DFT results

compound & symmetry & case & method & remark & result & experimental value \\
\hline
niobium tetratelluride (210) & P4/mcc, tetragonal & - & r²SCAN+rVV10 & - & vacuum work function 4.21 eV & - \\
Mg$_3$Pt$_3$Zn$_2$ & P6$_3$/mcm, hexagonal & - & DFT-r2SCAN & - & rigidity modulus 31 GPa; modulus of elasticity 84 GPa & - \\
Ti3ZnB4 & Pmmm & (001) surface & DFT-r2SCAN & - & vacuum work function 4.20 eV & - \\
CdAsP & I2$_1$2$_1$2$_1$, orthorhombic & neutral vacancy on the Cd sublattice, Cd-rich & DFT-r2SCAN & - & formation enthalpy 2.53 eV & - \\
Nb6Ni16Ge7 & Fm-3m & - & DFT-r2SCAN & - & rigidity modulus 97 GPa; modulus of elasticity 253 GPa & - \\
In$_3$AsSe$_3$ & Cm, monoclinic & - & r²SCAN+rVV10 & - & volume per atom 29.2 A^3/atom & - \\
YGa$_6$ (001) & P4/nbm, tetragonal & slab: large & RPBE & - & ΔE_S (RPBE) -0.89 eV & - \\
Ga$_2$SiSe (101) & I$\bar{4}$2d, tetragonal & - & DFT-r2SCAN & may be polar & surface energy γ 0.85 J/m^2 & - \\
ZnZr6N4 & Cmcm & - & r²SCAN+rVV10 & - & density ρ 7.12 g cm⁻³; E$_{compound}$ − E$_{competing}$ phases 18 meV per atom; cohesive energy E$_c$ 6.73 eV/atom; N(E$_F$) 0.34 per eV per atom & - \\
Li2O & Fm-3m & (111) surface & RPBE & - & ΔE_C (RPBE) 5.05 eV & - \\
GeSb4Te4 & P-3m1 & - & r²SCAN+rVV10 & - & density ρ 6.40 g cm⁻³; E$_{compound}$ − E$_{competing}$ phases 23 meV per atom; cohesive energy E$_c$ 2.88 eV/atom; N(E$_F$) 0.03 per eV per atom & GeSb4Te4 (trigonal): density = 6.507 g/cm³ (calculated from X-ray cell) \\
Bi$_2$In$_4$O$_9$ & Pbam, orthorhombic & - & DFT-r2SCAN & - & formation enthalpy -1.59 eV/atom & - \\
CdZnSe2 & P-4m2 & - & DFT-HSE06 & - & computed lowest direct bandgap 1.84 eV; computed band gap in the presence of spin-orbit coupling 1.71 eV & CdZnSe2 (alloy, F-43m): band gap = 2.1 eV (experimental value quoted from Adachi's 2009 compilation) \\
hcp Sc & P63/mmc & (10-10) surface & DFT-r2SCAN & - & surface energy γ 1.28 J/m^2 & - \\
ordered BaSn$_{0.5}$Ge$_{0.5}$F$_6$ & R$\bar{3}$, rhombohedral & no spin & DFT-r2SCAN & - & volume per atom 14.2 A^3/atom & - \\
Ca$_5$CdO$_6$ & C2/m, monoclinic & - & DFT-r2SCAN & - & B$_0$ 121 GPa & - \\
MnVO4 & C2/c & - & r²SCAN+U & - & formation enthalpy -2.21 eV/atom & - \\
VCrGeC & P-3m1 & (10-12) surface & DFT-r2SCAN & - & vacuum work function 4.16 eV & - \\
Mg4Hg11CrSe16 & I-42m & - & r²SCAN+rVV10 & the magnetic order is undecided & magnetic moment 0.12 μB per atom & - \\
CsCl-type ScCo & - & - & DFT-r2SCAN & - & formation enthalpy -0.30 eV/atom & - \\
Ir$_3$Ga$_5$ & P$\bar{4}$n2, tetragonal & - & DFT-r2SCAN & - & volume per atom 15.1 A^3/atom & volume = 15.05 Å³/atom (diffraction) \\
TiW$_3$B$_4$ (013) & Amm2, orthorhombic & - & DFT-r2SCAN & - & surface energy γ 3.09 J/m^2 & - \\
PbMg15Te8S8 & C2 & - & a fit to the RPA's screening (on r²SCAN's bands) & - & range-separation parameter of the model dielectric function 1.14 Å⁻¹ & - \\
YNi$_4$Pt (111) & Cmmm, orthorhombic & - & DFT-r2SCAN & - & vacuum work function 4.23 eV & - \\
CaZrP$_2$ & R$\bar{3}$m, rhombohedral & - & DFT-HSE06 & - & minimum anti-site pair energy 1.19 eV & - \\
Hf$_3$MoC$_4$ & R$\bar{3}$m, rhombohedral & interstitial Cl atom & DFT-r2SCAN & with one C atom pushed out of its site & effective volume of one added chlorine atom 26.6 Å³ & - \\
Rb2Pb2Ge2O7 & P-3m1 & - & DFT-r2SCAN & - & optical dielectric constant calculated with r2SCAN 3.52 & - \\
Sc$_{11}$Nb$_3$O$_{24}$ & P1, triclinic & - & DFT-r2SCAN & - & B$_0$ 182 GPa & - \\
ordered Mg$_{0.75}$Cd$_{0.25}$S & P$\bar{4}$3m, cubic & - & DFT-HSE06 & - & computed lowest direct bandgap 3.81 eV; computed band gap in the presence of spin-orbit coupling 3.78 eV & - \\
TiMoN$_2$ & Pmmn, orthorhombic & dilute P impurity & DFT-r2SCAN & - & ΔH$_{sol}$(P on N site) 2.84 eV; enthalpy of solution of P substituting for N at the solubility limit 4.27 eV; relaxation volume of P on the N site 10.7 Å³ & - \\
SrSc$_2$S$_4$ (001) & Pnma, orthorhombic & - & DFT-r2SCAN & - & surface energy γ 0.77 J/m^2 & - \\
ScMoO$_2$ & C2/c, monoclinic & - & r²SCAN+U & - & B$_0$ 141 GPa & - \\